DFT results

Within DFT (PBE), Sr2HfSnO6 (I4/m) (remark: doubtful: it includes the strain energy of another functional's geometry) is found to have a formation enthalpy of -2.8 eV atom⁻¹.

Within DFT (PBEsol), vacancy-ordered double perovskite Cs2PtI6 is found to have a formation enthalpy of -1.0 eV atom⁻¹.

Within PW91, In1 Li1 O1 (P4/mmm) is found to have a formation enthalpy of -1.2 eV atom⁻¹.

Within MACE-MPA-0 (machine-learned potential), Bi2 Mg1 Mn1 (P4/nmm) (remark: doubtful: it relaxed to a cell whose proportions differ from the given one's by over 8%) is found to have a formation enthalpy of 0.1 eV atom⁻¹.

As3 Ga4 N1 (Cmmm) was studied in DFT (PBE), where its formation enthalpy equals 0.2 eV atom⁻¹.

cubic HfO2 was studied in revPBE (remark: doubtful: it includes the strain energy of another functional's geometry), where its formation enthalpy equals -3.2 eV atom⁻¹. As measured, HfO2 (phase not stated) has a formation enthalpy of -3.862 eV/atom (298 K).

Hg1 I1 Te2 (Pmma) was studied in PW91 (remark: doubtful: it includes the strain energy of another functional's geometry), where its formation enthalpy equals -0.1 eV atom⁻¹.

Cu2 Mn1 O4 (Imma) was studied in PBE+U, where its formation enthalpy equals -1.2 eV atom⁻¹.

Hf1 S8 Sn1 Zr2 (C2/m) was studied in SCAN (remark: doubtful: it includes the strain energy of another functional's geometry), where its formation enthalpy equals -1.4 eV atom⁻¹.

CaCH2S3Cl (C2/m) was studied in SevenNet-0 (machine-learned potential) (remark: doubtful: it relaxed to a cell whose proportions differ from the given one's by over 8%), where its formation enthalpy equals -0.7 eV atom⁻¹.

Within SevenNet-0 (machine-learned potential), HfZrO4 (P4/mmm) is found to have a formation enthalpy of -3.4 eV atom⁻¹.

Within PET-OMAD-S (machine-learned potential), Sn5C7Si4 (P3m1) is found to have a formation enthalpy of 0.8 eV atom⁻¹.

I1 P1 Zn2 (R-3m) was studied in DFT (PBEsol), where its formation enthalpy equals -0.2 eV atom⁻¹.

Within DFT (LDA), Cu4In3GaO8 (P2/m) (remark: doubtful: it includes the strain energy of another functional's geometry) is found to have a formation enthalpy of -1.4 eV atom⁻¹.

Co1 Eu3 O4 (Pm-3m) was studied in DFT (PBE), where its formation enthalpy equals -2.2 eV atom⁻¹.

Al1 Pt2 (P6_3/mmc) was studied in SevenNet-l3i5 (machine-learned potential), where its formation enthalpy equals -0.8 eV atom⁻¹. Experimentally, Al1 Pt2 (Pmma) has a formation enthalpy of -264 kJ/mol (quoted from the de Boer 1988 and Pretorius 1991 compilations).